Within OFR2, CeNi in No. 63 is found to have a DOS within ~0.2 eV of E$_{F}$ of 2.181 states/eV per atom and a Fermi-surface average of v$_{F}$ of 1.638 10⁵ m/s.
Ta2Ru2Al in P4/mbm was studied in LDA, where its DOS within ~0.2 eV of E$_{F}$ equals 0.725 states/eV per atom.
Within MS1, TaPdNi$_{2}$ in No. 123 (on the lattice of TaFeNi2) is found to have a DOS within ~0.2 eV of E$_{F}$ of 1.111 states/eV per atom, a Fermi-surface average of v$_{F}$ of 2.282 10⁵ m/s, a DOS spin polarization near E$_{F}$ of 42.74 % and a maximum site-projected spin moment of 0.259 μB.
Within GGA-PBEsol, Nb$_{5}$Mn$_{4}$Cu in No. 123 is found to have a DOS within ~0.2 eV of E$_{F}$ of 0.484 states/eV per atom.
Hf$_{3}$MoC$_{2}$N$_{2}$ in No. 166 was studied in r²SCAN (remark: doubtful: the k-mesh, or the interpolation on it, may be too coarse), where its DOS within ~0.2 eV of E$_{F}$ equals 0.272 states/eV per atom.
Within WC, UPt in Cmcm is found to have a DOS within ~0.2 eV of E$_{F}$ of 2.202 states/eV per atom, a Fermi-surface average of v$_{F}$ of 1.318 10⁵ m/s and a DOS spin polarization near E$_{F}$ of 40.61 %.
When URhSn (P-62m) is measured, the ordered moment is 2.1 μB (for U, by neutron scattering). Within N12, URhSn in No. 189 is found to have a DOS within ~0.2 eV of E$_{F}$ of 1.607 states/eV per atom, a DOS spin polarization near E$_{F}$ of 83.76 % and a maximum site-projected spin moment of 2.104 μB.
Within LDA, rubidium in No. 139 is found to have a DOS within ~0.2 eV of E$_{F}$ of 0.889 states/eV per atom, a Fermi-surface average of v$_{F}$ of 7.063 10⁵ m/s and a total energy with respect to the body-centered cubic phase of -0.61 meV atom⁻¹.
Within LDA, Ba2OsP2 in I4/mmm is found to have a DOS within ~0.2 eV of E$_{F}$ of 0.539 states/eV per atom, a DOS spin polarization near E$_{F}$ of -31.17 % and a maximum site-projected spin moment of 0.350 μB.
When BaMoO3 (Pm-3m) is measured, the shear modulus is 94 GPa (cubic perovskite). Within GGA-PBEsol, cubic perovskite BaMoO$_{3}$ in No. 221 is found to have a DOS within ~0.2 eV of E$_{F}$ of 0.366 states/eV per atom, a Voigt–Reuss–Hill shear modulus of 96.12 GPa, a polycrystalline Young's modulus (Hill) of 248.2 GPa, a single-crystal elastic constant C11 of 341.9 GPa, a single-crystal elastic constant C12 of 126.3 GPa and a single-crystal elastic constant C44 of 89.05 GPa.
Within BEEF-vdW, Mo$_{2}$In$_{2}$C in No. 194 (+2% biaxial strain in the (0001) plane) is found to have a DOS within ~0.2 eV of E$_{F}$ of 0.623 states/eV per atom, an elastic strain energy of 10.51 meV atom⁻¹ and a direction-averaged in-plane stress σ$_{ip}$ (positive for tension) of 4.492 GPa.
Within vdW-DF-cx, Ni$_{3}$Cu$_{5}$ in No. 99 (+1% uniaxial strain along [110]) is found to have a DOS within ~0.2 eV of E$_{F}$ of 0.937 states/eV per atom.